Calculated properties

[DFT (PBEsol)] PdCu4In (space group F-43m): atomic volume = 13.3 Å³ per atom
[hybrid DFT (HSE06)] LaCuOS (space group Cmme): calculated lowest direct band-gap energy E_dir = 2.539 eV [expt.: LaCuOS (tetragonal layered LaCuOS-type, P4/nmm): band gap 3.14 eV (powder, optical absorption edge)]
[vdW-DF-cx] Ti2WMoS2Se6 (space group Pmm2), +2% biaxial strain in the (010) plane, other dimensions held: average DOS within approximately ±0.4 eV of the Fermi level = 0.595 states/eV per atom
[hybrid DFT (HSE06)] BaZnGa2Ge (space group I-4m2): average DOS within approximately ±0.2 eV of the Fermi level = 0.263 states/eV per atom
[hybrid DFT (HSE06)] BeZnSi2As4 (space group I-4): calculated lowest direct band-gap energy E_dir = 1.773 eV, hole eff. mass (directional harmonic avg.) = 0.224 m_e
[vdW-DF-cx] Mo2Ag2Cu (space group I4mm), +2.4% [001] uniaxial strain: atomic volume = 15.2 Å³ per atom
[DFT (r2SCAN)] Sn3Si6C (space group Cm): density = 4.074 g/cc, average nearest-neighbor distance = 2.303 angstrom, length of lattice vector a = 13.16 angstrom, unit-cell parameter b = 3.938 angstrom, c = 9.698 angstrom, β angle of the conventional unit cell = 119.5 deg
[HISS] ordered Mg0.4Cd0.2Hg0.4Te (space group R3m): electron band mass = 0.10 m_e
[DFT (r2SCAN)] In3Ga3Sb5P (space group Cm): calculated bandgap energy = 0.00 eV
[DFT (PBEsol)] ordered BaZn2AlSi0.5Ge0.5 (space group Amm2), -2.25% [001] uniaxial strain (remark: without LO-TO splitting): highest optical phonon frequency at Γ = 354 cm^-1
[PBEsol+DMFT] MnAu4 (space group I4/m): maximum PM-phase persistent d-shell moment = 3.942 μB, maximum short-time (τ = 0) d-shell moment = 4.022 μB
[DFT (r2SCAN)] GeSiCSn (space group P3m1): length of lattice vector a = 3.715 angstrom, c = 6.182 angstrom, density = 5.202 g/cc, average nearest-neighbor distance = 2.102 angstrom